GaS (#194), starting from the wurtzite structure by MVS (remark: doubtful) => density of states within about 0.2 eV of the Fermi level 0.368 states/eV per atom
ordered Hf0.5Ti0.5Nb0.5Ta0.5C2 (#2), (100) plane strained biaxially by -0.8% by DFT-r2SCAN => lattice constant a 5.502 Å, lattice constant b 6.283 Å, lattice constant c 6.283 Å, density 10.25 g/cm³, mean distance to the nearest neighbour 2.212 Å, shortest distance from Hf to its first shell of neighbours 2.260 Å
In2Rh4HfSi (#123) by r²SCAN+SOC => density of states within about 0.2 eV of the Fermi level 0.448 states/eV per atom
Fe2Ca2NaN3 (#9) by DFT-r2SCAN => mean distance from the Ca site to its 5 nearest neighbours 2.591 Å
SnZn2Au (#123) by PET-MAD-S 1.6 (machine-learned potential) => volume 19 Å³/atom
AgKO2 (#63) by DFT-r2SCAN => energy relative to the Pmmm structure 5.62 meV/atom
Pt3YbB2 (#191) by DFT-PBEsol => shear modulus (Hill average) 111.1 GPa, Young's modulus (Hill average) 285.2 GPa, elastic constant C11 379.3 GPa, elastic constant C12 135.0 GPa, elastic constant C13 141.8 GPa, elastic constant C33 379.8 GPa
NiTiSi3 (#65) by DFT-PBEsol (remark: without LO-TO splitting) => highest zone-center phonon frequency 544 cm-1
CuZnHgBSe4 (I-4), +0.5% uniaxial strain along [100] by DFT-HSE06 => computed band gap 1.3 eV
NiOF3 (#12), ε_[010] = -0.8%, uniaxial by rVV10 => volume 12 Å³/atom
SnIrHfLi (#216) by DFT-r2SCAN => formation energy -0.8 eV/atom
BiSn2SbS5 (#36), at the lattice parameters of Sn2BiSbSe5 by r²SCAN0 => computed band gap 1.6 eV
SnZnSe (#160), at the lattice parameters of HgSnSe by MVS => computed smallest direct gap 0.312 eV
Al5PSb4 (R3m), +0.5% biaxial strain in the (0001) plane by DFT-HSE06 => mean electron effective mass 0.18 m_e
CuSr2F6 (#64), ε_[100] = -0.5%, uniaxial by DFT-HSE06 => computed band gap 5.5 eV
Pd2Ni2Fe7Cu3 (#99) by DFT-PBEsol => density of states within about 0.4 eV of the Fermi level 0.799 states/eV per atom, spin polarisation near the Fermi level -50.51 %, largest spin moment on one atom 2.752 μB
TaNb4C4 (#87) by MACE-MPA-0 (machine-learned potential) => volume 12 Å³/atom
Cu7W6 (#166), ε_[1-100] = +2%, uniaxial by DFT-r2SCAN => density of states within about 0.4 eV of the Fermi level 0.647 states/eV per atom, energy relative to the unstrained cell 2.522 meV/atom, uniaxial stress, positive in tension 3.700 GPa
GeSe2 (#205) by rev-vdW-DF2 => density of states within about 0.4 eV of the Fermi level 0.372 states/eV per atom, shear modulus (Hill average) 8.38 GPa, Young's modulus (Hill average) 23.66 GPa, energy relative to the P41212 structure 60.05 meV/atom, Poisson's ratio (Hill average) 0.411, longitudinal speed of sound in a polycrystal 3.310 km/s; vs experiment: GeSe2 (amorphous): shear modulus = 11 GPa, Young's modulus = 27.5 GPa
keatite (SiO2) (P43212) by non-SCC DFTB (tight binding) => volume 13 Å³/atom; vs experiment: volume = 13.34 Å³/atom (diffraction)
IrLu3O (#167) by SevenNet-0 (machine-learned potential) => lowest optical phonon at the zone centre (negative if imaginary) -27.30 cm⁻¹
SnCaAg2O4 (#10) by SevenNet-l3i5 (machine-learned potential) => volume 14 Å³/atom
Co7Ti (#187), (0001) plane strained biaxially by -1.5% by DFT-PBEsol => strain normal to the (0001) plane 0.957 %
ZrYBa2O6 (#12), at p = 15 GPa by DFT-r2SCAN (remark: doubtful: the average over energy may be far from the value at the Fermi level itself, and can even change the other way) => density of states within about 0.2 eV of the Fermi level 1.036 states/eV per atom